Computed values

Y2ZnIn in No. 38 by DFT-r2SCAN -> calculated band gap 0.0 eV
CsHgInCl6 in No. 149 by DFT-PBEsol -> mean electron mass 0.64 m_e
MgTiCdGa in No. 47, (010)-plane biaxial strain: -0.5% by DFT-HSE06 -> density of states within about 0.2 eV of the Fermi level 0.308 states/eV per atom, mean Fermi velocity 6.316 10⁵ m/s
YGaF6 in No. 225 by DFT-HSE06 -> calculated smallest direct gap 8.965 eV, shear modulus (Hill average) 40.15 GPa, Young's modulus (Hill average) 105.6 GPa, elastic constant C11 237.7 GPa, elastic constant C12 23.67 GPa, elastic constant C44 17.86 GPa
FeCo7 in Fm-3m by LAK -> volume 12 Å³/atom
gamma-gallium(II) selenide, +1% axial strain in the [11-20] direction by SevenNet-l3i5+D3(BJ) (machine-learned potential) -> volume 25 Å³/atom; vs measured: unstrained GaSe (P63/mmc): volume = 24.13 Å³/atom (diffraction)
Ba2Ga3Al4Ge in No. 115 by PET-MAD-S 1.6 (machine-learned potential) -> volume 23 Å³/atom
Ag8Cu in No. 164 by LAK -> density of states within about 0.2 eV of the Fermi level 0.257 states/eV per atom
Ca8Ni3Pb in No. 6 by DFT-r2SCAN -> volume 31 Å³/atom
WAlF6 in No. 225 by DFT-r2SCAN -> volume 14 Å³/atom
Na2LiCu3C6 in No. 155 by DFT-PBEsol -> median energy of the optical transitions 4.020 eV
Pb3WO6 in No. 225, pressure: 3 GPa by DFT-PBEsol -> volume 15 Å³/atom